Crystal; Symmetry; Case; expt.; Method; Volume [Å³ per atom]
RuMn; P-6m2; -; -; DFT-r2SCAN; 13.6
Zn4BeO5; Pna21; -; -; DFT-r2SCAN; 10.6
Sr2SbF; Cmcm; -; -; DFT-r2SCAN; 28.9
V6NaO15; Cm; -; -; DFT-r2SCAN; 11.9
FeCu6SbO8; C2/m; -; -; r²SCAN+U; 12.1
In2Ge2Te5; Imm2; -; -; r²SCAN+rVV10; 32.5
SrTiNb2N5; P4/nbm; -; -; DFT-r2SCAN; 12.7
Ga2SrO3Cl2; P-3; -; -; r²SCANh; 16.5
trigonal selenium; P3_121; -; volume = 27.10 Å³/atom (diffraction); r²SCAN+rVV10; 26.9
MgAl2S4 (magnesium thioaluminate); P-4m2; spin-unpolarized; MgAl2S4 (Pnma): volume = 19.10 Å³/atom (diffraction); r²SCAN+rVV10; 18.2
V2SnO5; C2/c; -; -; r²SCAN+U; 11.2
VThO4; I4_1/amd; -; -; DFT-HSE06; 14.5
NaBaMnRuO6; F-43m; -; -; DFT-r2SCAN; 11.5
Fe3MnBi2BaRbO10; Pmm2; -; -; DFT-r2SCAN; 13.4
ZrO2; Pbcn; no spin; ZrO2 (P21/c): volume = 11.70 Å³/atom (diffraction); DFT-r2SCAN; 12.4
Sn2InCuSiN4; P2_1/c; -; -; r²SCAN+rVV10; 14.8